First-principles data

| formula | symmetry | case | functional | remark | result | measured |
|---|---|---|---|---|---|---|
| hexagonal close-packed Tc | - | - | OFR2 | - | longitudinal speed of sound 6.64 km/s; transverse speed of sound 3.48 km/s; Debye temperature 479 K | longitudinal speed of sound = 6220 m/s (hcp, polycrystal, 298 K), transverse speed of sound = 3270 m/s (hcp, polycrystal, 298 K), Debye temperature = 411 K (A3) |
| Sn2Ta2O7 | Fd-3m | on the r2SCAN structure | evGW0 | - | calculated least direct gap 2.94 eV | - |
| BaAl₄Se₇ | Pc, monoclinic | structure from r2SCAN with the rVV10 vdW correction | G0W0@PBE | - | calculated band gap 3.86 eV | - |
| szomolnokite (FeSO4·H2O) | C2/c | - | r2SCAN+D4 | - | lattice constant a 6.990 Å; lattice constant b 7.569 Å; lattice constant c 7.551 Å; cell angle β 116.25 degrees | a = 7.04, b = 7.576, c = 7.745 Å (single crystal, 113 K, single-crystal XRD, on the paper's own axes) |
| β-GeS₂ | P2₁/c, monoclinic | - | r2SCAN+D4 | - | volume 26.1 Å³ per atom | volume = 25.78 Å³/atom (diffraction) |
| chalcopyrite ZnGeAs₂ | - | - | r2SCANh | - | bulk modulus 72 GPa | - |
| FeOCl | Pmmn, orthorhombic | - | vdW-DF3-opt2 | - | lattice constant a 3.354 Å; lattice constant b 3.648 Å; lattice constant c 7.783 Å | a = 3.302, b = 3.78, c = 7.917 Å (diffraction, on the paper's own axes) |
| Eu₂O₂(SO₄) | C2/c, monoclinic | - | vdW-DF2 | - | magnetic moment 1.33 μB per atom | - |
| Tl₂Hg₃S₄ | C2/c, monoclinic | - | PBE0 | - | lattice constant a 12.005 Å; lattice constant b 6.714 Å; lattice constant c 13.626 Å; cell angle β 111.29 degrees | - |
| hcp Mg | P6₃/mmc, hexagonal | - | r2SCANh | without LO-TO splitting | highest zone-center phonon 274 cm⁻¹ | highest zone-centre phonon = 7.23 THz (hcp, 290 K, Γ3+ mode, from force-constant fit to measured phonon data) |
| post-perovskite CaPtO₃ | - | - | r2SCAN+D3 | - | formation energy -1.83 eV per atom | - |
| trigonal Se | P3₂21, trigonal | - | HSE06 | - | calculated least direct gap 2.66 eV | smallest direct gap = 1.95 eV (at an unstated temperature) |